DFT results

Crystal; Space group; Case; Method; Result; measured
Nb3V2Ga3H; P63/mcm; -; r2SCAN meta-GGA; E_f -0.39 eV atom⁻¹; -
NaCdP; P63/mmc; -; r2SCAN+rVV10; "maximum eigenvalue of the hole effective-mass tensor 2.86 m_e; splitting between the top two valence bands at the VBM 0.00 eV; minimum energy separation to the next conduction band for states near the CBM 0.23 eV; minimum splitting between the top two valence bands near the VBM 0.00 eV; average effective mass of the heavier carrier 0.40 m_e; e–h directional contrast 2.8"; -
ZrTiTe4; P2/m; -; r2SCAN+rVV10; "width of the hyperbolic energy window 0.00 eV; chroma C* 8; lightness in CIE L*a*b* colour space 63; a* 8; b* (yellowness/blueness) -3; minimum plasma energy over polarizations 1.61 eV"; -
Cd4AsSe2Cl; Pm; -; r2SCAN+rVV10; atomic volume 28.6 Å3/atom; -
iron metagermanate; P-1; -; HSE06 hybrid DFT; computed Eg^dir 2.71 eV; -
Nb2O5; Pmm2; no spin; r2SCAN meta-GGA; atomic volume 14.1 Å3/atom; Nb2O5 (C2/c): volume = 11.91 Å³/atom (diffraction)
NaInAl2Te4; I422; -; r2SCAN, of the electrons alone; "double refraction 0.069; index of refraction (n) 3.045"; -
Na4C2N4H2(CN2); C2; -; r2SCAN meta-GGA; E_f -0.38 eV atom⁻¹; -